Computed values

HSE06 gives the (100) surface of Pt4Pd4Bi (space group I4/mmm, #139) (film thickness 16.9 Å) a calculated band gap Eg of 0.00 eV.

vdW-DF2 predicts that the neutral Cd vacancy (V(Cd)) (site 2 of 2) in Cd3S2Se (space group Immm, #71) (supercell of 30 atoms) has a calculated maximum gap around the Fermi energy of 0.235 eV and a calculated HOMO-LUMO energy gap ΔEHL of 0.000 eV.

HSE06 gives Zr on the Ti site (Zr(Ti)) in TiNbCo6 (space group Fm-3m, #225) (sublattice concentration 1/4) (remark: doubtful: it includes the strain energy of another functional's geometry) a substitution energy E_sub of 0.40 eV.

LDA predicts that vanadium on the Mo site (next to 2 S and 4 Te) in TiMo3S2Te6 (space group Pm, #6) (sublattice concentration 1/6) has a near-Fermi-level density of states (DOS, window half-width ≈ 0.4 eV) of 0.566 states/eV per atom.

Experiment gives Ti2N (P42/mnm) a formation enthalpy of -397.4 kJ/mol (handbook value quoted as experimental). r²SCAN gives anti-rutile dititanium nitride an enthalpy of formation of -1.47 eV atom⁻¹.

PET-MAD-S 1.6 (machine-learned potential) predicts that the (100) surface of Rh2AgGa2 (space group P4/mbm, #127) (film thickness 7.1 Å) has a surface energy per unit area of 1.86 J/m^2.

HSE06 gives Cs2Pt3Se4 (space group Fmmm, #69) a calculated maximum gap around the Fermi energy of 2.272 eV and a calculated HOMO-LUMO energy gap ΔEHL of 2.272 eV.

EAM (force field) gives the (010) surface of CoPdNi3 (space group Cm, #8) (film thickness 5.1 Å) a surface energy per unit area of 1.95 J/m^2.

PBEsol predicts that Ga2Al2NP3 (space group Cm, #8) has a lowest optical-branch frequency at the BZ center (negative for an imaginary mode) of 86.08 cm^-1.

r²SCAN predicts that the neutral Ce vacancy (V(Ce)) in CeRuSiH (space group P4/nmm, #129) (pure-element reservoirs, 32-atom supercell) (remark: doubtful: it includes the strain energy of another functional's geometry) has an E_f of 4.51 eV.

HSE06 predicts that W substituting for Ti in Ti2Si3 (space group P63/mmc) (1 in 16) has a near-Fermi-level density of states (DOS, window half-width ≈ 0.4 eV) of 0.405 states/eV per atom.

HSE06 predicts that N substituting for O (site 1 of 4) in K2PbO2 (space group P-1) (1 in 16) has a substitution energy E_sub of 4.96 eV.

r²SCAN gives ordered Ga2.5Al0.5NAs2 (space group Cm, #8) an atomic volume of 18.4 Å3/atom.

HSE06 gives F on the O site (F(O)) (14-fold site) in Ba3GaO5 (space group I4/mcm, #140) (sublattice concentration 1/20) (remark: doubtful: it includes the strain energy of another functional's geometry) a substitution energy E_sub of -4.83 eV.

PBEsol+DMFT gives the neutral S vacancy (V(S)) in Mn3Sn2S2 (space group R-3m, #166) (supercell of 28 atoms) a highest long-lived on-site d-electron moment in the paramagnetic (PM) phase of 2.306 μB and a largest instantaneous d-shell magnetic moment of 2.818 μB.

PBEsol gives Sn on the In site (Sn(In)) (site 1 of 4) in RhIn5 (space group Pmma, #51) (sublattice concentration 1/20) a near-Fermi-level density of states (DOS, window half-width ≈ 0.4 eV) of 0.349 states/eV per atom.

r²SCAN predicts that Ti2PtAl3 (space group Imma, #74) has an a-axis length of 3.921 angstrom, a lattice parameter b of 3.947 angstrom and a c-axis lattice parameter of 23.93 angstrom.

SCAN+rVV10 predicts that the (001) surface of BiGaO3 (space group Pnma, #62) (film thickness 10.8 Å) (remark: doubtful: it includes the strain energy of another functional's geometry) has a surface energy per unit area of 0.86 J/m^2.

r²SCAN predicts that Tl2WCl4Br2 (space group C2/m, #12) has a near-Fermi-level density of states (DOS, window half-width ≈ 0.4 eV) of 0.792 states/eV per atom.

HSE06 predicts that the (10-11) surface of sodium manganese trichloride (space group R-3, #148) (film thickness 16.2 Å) (remark: doubtful: the result may have an error that comes from the set-up or the analysis) has a maximum local spin moment of 4.619 μB.

LDA predicts that potassium replacing rubidium in O3PRb (space group #14) (1/8 substitution) (remark: doubtful: it includes the strain energy of another functional's geometry) has a substitution energy E_sub of 0.00 eV.

PBEsol predicts that YPt2Ga (space group P63/mmc, #194) has a single-crystal elastic constant C33 of 209.1 GPa, a single-crystal elastic constant C44 of 55.81 GPa, a Poisson's ratio (Voigt–Reuss–Hill average) of 0.352, a longitudinal sound velocity vl (polycrystalline) of 4.101 km/s, a S-wave velocity of the polycrystalline material of 1.961 km/s and an elastic Debye temperature θD of 249.4 K.

r²SCAN predicts that Rb2MgCrH6 (space group P-3m1, #164) has an enthalpy of formation of -0.25 eV atom⁻¹.

PBEsol gives LaCuO3 (space group Ama2, #40) a VRH shear modulus G of 54.23 GPa, a modulus of elasticity (Hill average) of 142.2 GPa, a Poisson's ratio (Voigt–Reuss–Hill average) of 0.311, a longitudinal sound velocity vl (polycrystalline) of 5.690 km/s and a S-wave velocity of the polycrystalline material of 2.981 km/s.

r²SCAN+D3(BJ) predicts that Ag4BiSb3O4S4 (space group I4mm, #107) has an atomic volume of 16.8 Å3/atom.

PBEsol gives the (11-20) surface of Hf4AuZnN2 (space group P-6m2) (6.4 Å film) a calculated band gap Eg of 0.00 eV.

r²SCAN gives Ga on the Ge site (Ga(Ge)) (site 2 of 2) in ordered Sn0.125Ge0.25Si0.625 (space group Pmm2, #25) (sublattice concentration 1/8) an a-axis length of 3.987 angstrom, a lattice parameter b of 3.962 angstrom, a c-axis lattice parameter of 11.34 angstrom, an average bond length at the dopant site (4 nearest neighbors) of 2.401 angstrom and an atomic volume change ΔΩ/Ω0 of 0.092 %.

HSE06 gives ZnCo3Te4O12 (space group P-1, #2) (remark: not the ground state) a magnetic moment of 0.45 μB per atom.

PBEsol predicts that the (10-10) surface of IrPt2 (space group P-3m1) (12.0 Å film) has a work function Φ of 5.59 eV.

HSE06+D3(BJ) predicts that P on the Si site (P(Si)) in silicon dichloride (space group Pnma, #62) (sublattice concentration 1/8) (remark: doubtful) has a calculated maximum gap around the Fermi energy of 1.747 eV, a M_tot per cell of 0.000 μB and a maximum local spin moment of 0.000 μB.

PBEsol predicts that Se substituting for At (22-fold site) in BaH2At (space group Cm) (1 in 8) has a substitution energy E_sub of 1.48 eV.

PBEsol gives Sr5N2S2 (space group C2/m, #12) a compression modulus of 53 GPa.